Computed values

HSE06@PBE predicts that LuBaNa3Se4 (P-43m) has a calculated energy band gap of 3.25 eV. DFT (PBE) gives Al2CuNi (P4/mmm) (under biaxial strain of +4.5% in the (001) plane, other dimensions fixed) a calculated energy band gap of 0.00 eV. r2SCAN+rVV10 predicts that SnGe6Pb (P3m1) has a calculated energy band gap of 0.00 eV. r2SCAN meta-GGA predicts that AlGa4P5 (R3m) (sheared by +6.75% between the [11-20] and [1-100] axes) has a calculated energy band gap of 1.28 eV. HSE06@PBE predicts that ferroelectric LiTaO3 (R3c) has a calculated energy band gap of 5.65 eV. In experiments on it, the band gap is 4.71 eV (UV absorption edge). DFT (PBE) predicts that GaAlAsSb (R3m) (+4.5% shear strain between [1-100] and [11-20]) has a calculated energy band gap of 0.22 eV. r2SCAN meta-GGA gives Pt2GeSi (Pmc21) (-3% biaxial strain in the (001) plane) a calculated energy band gap of 0.00 eV. GLLB-SC predicts that Zn2Mg2SSe3 (P3m1) (biaxial ε_∥ = -0.5%, (0001) plane) has a calculated energy band gap of 3.28 eV. DFT (PBE) predicts that Nb2TaHfN4 (P2/m) (P = 5 GPa) has a calculated energy band gap of 0.00 eV. DFT (PBE) predicts that NbCu2KSe4 (Ama2) (P = 1 GPa) has a calculated energy band gap of 1.40 eV. r2SCAN meta-GGA predicts that Sn2Si5C2Ge5 (R3m) has a calculated energy band gap of 0.00 eV. DFT (PBEsol) gives TlCs4F5 (C2/m) a calculated energy band gap of 4.36 eV. HSE06@PBE gives GaAl2P3 (Cc) (biaxial ε_∥ = -1.5%, (001) plane) a calculated energy band gap of 2.17 eV. PBE0 gives Pb2SeTe (C2/m) (ordered variant in C2/m) a calculated energy band gap of 1.33 eV. Experiment gives PbSe0.5Te0.5 (alloy, Fm-3m) a band gap of 0.3 eV (300 K, optical gap). HSE06@PBE predicts that Sn2Ge3SiN8 (Cm) (+2.4% strain applied along the [001] axis) has a calculated energy band gap of 2.09 eV. BLYP gives wurtzite HgS (P63mc) (-3.6% strain applied along the [11-20] axis) a calculated energy band gap of 0.00 eV. In experiments on unstrained HgS (red HgS, P3121), the band gap is 2.1 eV.